crystal & space group & method & remark & result & experimental value \\
\hline
GaAl$_{2}$N$_{2}$As & I$\bar{4}$m2 & PET-MAD-S 1.6 (machine-learned potential) & - & elastic modulus C$_{44}$ 101.7 GPa; Poisson's ratio (Voigt–Reuss–Hill average) 0.297; empirical Vickers hardness estimate 9.856 GPa; polycrystalline P-wave velocity 7.115 km s⁻¹; transverse elastic wave velocity in the polycrystal 3.823 km s⁻¹; elastic Debye temperature θ$_{D}$ 526.8 K & - \\
NbRuNiAl & P4mm & MACE-MPA-0 (machine-learned potential) & - & elastic modulus C$_{44}$ 69.51 GPa; Poisson's ratio (Voigt–Reuss–Hill average) 0.362; polycrystalline P-wave velocity 5.783 km s⁻¹; transverse elastic wave velocity in the polycrystal 2.690 km s⁻¹; elastic Debye temperature θ$_{D}$ 371.6 K & - \\
HfZrCAs & P3m1 & SevenNet-l3i5 (machine-learned potential) & doubtful: it relaxed to a cell whose proportions differ from the given one's by over 8% & elastic modulus C$_{44}$ 54.94 GPa; Poisson's ratio (Voigt–Reuss–Hill average) 0.352; polycrystalline P-wave velocity 5.209 km s⁻¹; transverse elastic wave velocity in the polycrystal 2.488 km s⁻¹; elastic Debye temperature θ$_{D}$ 327.9 K & - \\
TaRuRhAl & P4mm & PET-OMat-S (machine-learned potential) & - & elastic modulus C$_{44}$ 89.42 GPa; Poisson's ratio (Voigt–Reuss–Hill average) 0.349; polycrystalline P-wave velocity 5.142 km s⁻¹; transverse elastic wave velocity in the polycrystal 2.479 km s⁻¹; elastic Debye temperature θ$_{D}$ 337.6 K & - \\
MgCdSe$_{2}$ & P3m1 & PET-OMAD-S (machine-learned potential) & - & elastic modulus C$_{44}$ 11.32 GPa; Poisson's ratio (Voigt–Reuss–Hill average) 0.376; polycrystalline P-wave velocity 3.783 km s⁻¹; transverse elastic wave velocity in the polycrystal 1.687 km s⁻¹; elastic Debye temperature θ$_{D}$ 188.5 K & - \\
IrCu & P$\bar{6}$m2 & PET-OMat-S (machine-learned potential) & - & elastic modulus C$_{44}$ 48.47 GPa; Poisson's ratio (Voigt–Reuss–Hill average) 0.339; polycrystalline P-wave velocity 4.568 km s⁻¹; transverse elastic wave velocity in the polycrystal 2.253 km s⁻¹; elastic Debye temperature θ$_{D}$ 316.3 K & - \\
NbVC & P3m1 & DFT-PBEsol & - & elastic modulus C$_{44}$ 19.40 GPa; Drude plasma energy ħω_p averaged over directions 2.711 eV; intraband plasma frequency ω$_{p}$ (E ∥ ab) 2.681 eV; c-axis Drude plasma frequency 2.769 eV; direction-averaged ρλ 19.95 10⁻¹⁶ Ω m²; in-plane ρ$_{0}$ × λ (⊥ c) 19.95 10⁻¹⁶ Ω m² & - \\
LiMgPdCd & F$\bar{4}$3m & DFT-PBE & - & elastic modulus C$_{44}$ 46.70 GPa; Poisson's ratio (Voigt–Reuss–Hill average) 0.341 & - \\
YTiGa & P4/nmm & DFT-r2SCAN & - & elastic modulus C$_{44}$ 48.49 GPa; Drude plasma energy ħω_p averaged over directions 2.645 eV; intraband plasma frequency ω$_{p}$ (E ∥ ab) 2.881 eV; c-axis Drude plasma frequency 2.093 eV; direction-averaged ρλ 18.79 10⁻¹⁶ Ω m²; in-plane ρ$_{0}$ × λ (⊥ c) 17.07 10⁻¹⁶ Ω m² & - \\
rocksalt zirconium nitride & Fm$\bar{3}$m & DFT-PBEsol & - & elastic modulus C$_{44}$ 121.0 GPa; Poisson's ratio (Voigt–Reuss–Hill average) 0.253; polycrystalline P-wave velocity 8.078 km s⁻¹; transverse elastic wave velocity in the polycrystal 4.644 km s⁻¹; elastic Debye temperature θ$_{D}$ 674.3 K & C44 = 138 GPa (295 K, neutron scattering), Poisson's ratio = 0.25, Debye temperature = 515 K (calorimetric, heat capacity) \\
NiCuAl & I4mm & DFT-PBEsol & - & elastic modulus C$_{44}$ 117.8 GPa; Drude plasma energy ħω_p averaged over directions 6.873 eV; intraband plasma frequency ω$_{p}$ (E ∥ ab) 6.859 eV; c-axis Drude plasma frequency 6.902 eV; direction-averaged ρλ 7.361 10⁻¹⁶ Ω m²; in-plane ρ$_{0}$ × λ (⊥ c) 7.176 10⁻¹⁶ Ω m² & - \\
calcite-type GaBO3 & R-3c & PET-OMat-S (machine-learned potential) & - & elastic modulus C$_{44}$ 66.62 GPa; Poisson's ratio (Voigt–Reuss–Hill average) 0.270; polycrystalline P-wave velocity 7.995 km s⁻¹; transverse elastic wave velocity in the polycrystal 4.487 km s⁻¹; elastic Debye temperature θ$_{D}$ 716.5 K & - \\